DFT results

Q: What does MS2 give for L12 MnNi$_{3}$?
A: The magnetic moment per atom is 1.37 μB/atom.
Measurements on it find a saturation moment per atom of 1.015 μB (ordered, annealed 3 weeks at 470 C, extrapolated to infinite field and 0 K, specific magnetization).

Task: estimate the PET-OMat-S (machine-learned potential) result for GeSi$_{7}$ in P-43m, No. 215.
Answer: average volume per atom 20.8 A^3/atom

Q: What does GGA-PBEsol give for Al4PSbAs2 in I-4 (+2.4% biaxial strain in the (001) plane, other dimensions held)?
A: The mean NN distance is 2.486 Å, the shortest As–neighbor distance in the first coordination shell is 2.491 Å and the maximum distance from As to its first-shell neighbors is 2.531 Å.

Task: estimate the PET-OMat-S (machine-learned potential) result for orthorhombic PtSi.
Answer: G$_{Hill}$ 61.25 GPa and isotropic Young's modulus in the Voigt–Reuss–Hill (VRH) scheme 164.7 GPa

Q: What does r²SCAN give for Ca$_{2}$NbO$_{6}$W in P4/m, No. 83 (at p = 8 GPa)?
A: The average volume per atom is 11.7 A^3/atom.

Q: What does optB86b-vdW give for trigonal Te in P3221 (-0.5% uniaxial strain along [1-100])?
A: The average volume per atom is 33.3 A^3/atom.
In experiments on unstrained Te (P3121), the volume is 34.00 Å³/atom (diffraction).

Task: estimate the GW (G0W0@PBE) result for Ga$_{3}$InP$_{4}$ in Cm, No. 8.
Answer: calculated E$_{g}$^dir 2.018 eV

Task: estimate the PBE0@PBE result for a two-dimensional crystal of BiIO (uniaxial strain ε$_{xx}$ = +2%, x ∥ shortest lattice vector).
Answer: conduction band minimum below the vacuum level 4.12 eV

Task: estimate the LDA result for Ag$_{4}$GaLa$_{2}$Sn in R-3m, No. 166.
Answer: density 8.824 g/cm^3, mean NN distance 2.926 Å, lattice parameter a 4.936 Å, c 24.02 Å and ⟨d⟩ from the Sn site to its 8 NNs 3.081 Å

Q: What does GGA-PBEsol give for BeZnS2 in R3m (+2% biaxial strain in the (0001) plane)?
A: The static relative permittivity is 8.6.

Q: What does PET-MAD-S 1.6 (machine-learned potential) give for GeSSeSn in P4/mmm, No. 123 (remark: without LO-TO splitting)?
A: The highest phonon wavenumber at q = 0 (without LO–TO splitting) is 99 cm-1.

Q: What does PBE+D3(BJ) give for FeI$_{2}$P$_{2}$Ta in P-6m2, No. 187 (-0.8% biaxial strain parallel to (0001))?
A: The lattice parameter a is 3.403 Å, the c is 12.01 Å, the density is 7.617 g/cm^3, the mean NN distance is 2.545 Å, the shortest Fe–neighbor distance in the first coordination shell is 2.273 Å and the maximum distance from Fe to its first-shell neighbors is 2.273 Å.